DFT results

Q: What does PBEsol give for a mercury substitutional on indium (site 2 of 2) in tetragonal AlIn₃Sb₄ (I-42m, no. 121) (1 in every 12 substituted)?
A: The ΔE_sub is 0.64 eV.

Q: What does r2SCAN give for PtAu15 (P-6m2)?
A: The N(E) within ~0.4 eV of E_F is 0.307 states/eV per atom.

Q: What does rVV10 give for Ta2Mo2SSe7 (Pm)?
A: The N(E) within ~0.4 eV of E_F is 0.570 states/eV per atom.

Task: estimate the PBEsol result for the (100) surface of CaZrIr2Al (I-4m2) (6.3 Å film) (remark: doubtful).
Answer: N(E) within ~0.2 eV of E_F 0.582 states/eV per atom

Q: What does SevenNet-0 (machine-learned potential) give for hexagonal Nb₂TiC (P6₃/mmc, no. 194)?
A: The minimum optical phonon frequency ω_min at the Γ point (imaginary modes negative) is 33.14 cm⁻¹.

Task: estimate the PBEsol result for a hafnium substitutional on tantalum (site 2 of 2) in monoclinic WNbTa₂Si₈ (P2/m, no. 10) (1 in every 8 substituted) (remark: doubtful).
Answer: N(E) within ~0.4 eV of E_F 0.263 states/eV per atom

Q: What does PBEsol give for a cerium substitutional on zirconium in monoclinic ZrO₂ (1 in every 8 substituted)?
A: The ΔE_sub is 0.81 eV.

Q: What does PBEsol give for a neutral C interstitial in HfRh6Sb (P4/mmm) (32-atom cell, from the pure elements)?
A: The energy of formation is -0.31 eV.

Task: estimate the MACE-MPA-0 (machine-learned potential) result for triclinic In₂AuAgTe₈ (P-1, no. 2).
Answer: Debye temperature from elastic constants 133.8 K

Task: estimate the HISS result for the orthorhombic InCuAu₃ (100) surface (Pmmn, no. 59) (film thickness 8.3 Å) (remark: doubtful: it includes the strain energy of another functional's geometry).
Answer: specific surface energy 0.85 J m⁻²

Q: What does PBEsol give for a ruthenium substitutional on niobium (6-fold site) in hexagonal perovskite Nb₄Ba₅O₁₅ (1 in every 4 substituted)?
A: The ΔE_sub is 6.81 eV.

Q: What does vdW-DF give for a neutral In-on-Sc antisite (site 1 of 4) in Sc4InAl2N7 (Cm) (42-atom cell, from the pure elements) (remark: doubtful: it includes the strain energy of another functional's geometry)?
A: The energy of formation is 5.47 eV.

Task: estimate the r2SCAN result for a zirconium substitutional on hafnium in trigonal HfTi₂CN₂ (P-3m1, no. 164) (doped with 12.5% zirconium).
Answer: N(E) within ~0.4 eV of E_F 0.329 states/eV per atom

Q: What does HSE06+D3(BJ) give for a sheet of VTeSe4 (C2/m) (4 layers)?
A: The largest local spin magnetic moment μ_spin is 1.764 μB.

Q: What does r2SCAN give for tetragonal Pd₃Ti (I4/mmm, no. 139)?
A: The calculated VBM–CBM gap is 0.00 eV.

Task: estimate the HSE06 result for tetragonal W₅NbTa₂Ge₂Si₁₄ (P4mm, no. 99) (widely separated impurity pair).
Answer: N(E) within ~0.4 eV of E_F 0.191 states/eV per atom

Q: What does HSE06+D3(BJ) give for Cl substituting for O in AgNCO (Cmcm) (8.33% Cl)?
A: The calculated largest energy gap near the Fermi level is 2.730 eV, the calculated energy gap between occupied and unoccupied states is 0.167 eV and the largest local spin magnetic moment μ_spin is 0.211 μB.
In experiments on undoped AgNCO (Cmcm), the optical gap is 4.0 eV (optical).

Task: estimate the PBEsol result for tetragonal TiAg₂MgS₄ (I-4, no. 82).
Answer: minimum optical phonon frequency ω_min at the Γ point (imaginary modes negative) 31.21 cm⁻¹

Task: estimate the LDA result for a neutral H interstitial in Cu3Al (P63/mmc) (24-atom cell, Al-rich) (remark: doubtful: it includes the strain energy of another functional's geometry).
Answer: energy of formation -0.03 eV

Q: What does HSE06 give for a neutral vacancy on the aluminum sublattice (next to 6 Al, 4 Ni and 4 Pt) in tetragonal Al₄Ni₂PtRu (P4mm, no. 99) (32-atom host supercell, chemical potentials taken from the elemental phases) (remark: doubtful: it includes the strain energy of another functional's geometry)?
A: The energy of formation is 2.00 eV.

Task: estimate the PBEsol+D3 result for InGa5TeSe5 (Cm).
Answer: CBM effective mass 0.11 m₀

Q: What does PBEsol give for orthorhombic SnPbSeTe (Pmm2, no. 25)?
A: The formation energy is -0.39 eV per atom.

Q: What does BEEF-vdW give for a zinc substitutional on gallium (next to 12 Fe) in triclinic Ga₃Fe₇ (P-1, no. 2) (1 in every 9 substituted)?
A: The N(E) within ~0.4 eV of E_F is 0.667 states/eV per atom, the electron spin polarization in an energy window around E_F is -39.13 %, the net magnetic moment of the simulation cell (spin only) is 46.64 μB and the largest local spin magnetic moment μ_spin is 2.348 μB.

Task: estimate the SevenNet-0 (machine-learned potential) result for hexagonal Al₃Ni₂W₃ (P-62m, no. 189).
Answer: cell volume per atom 14.5 Å³/atom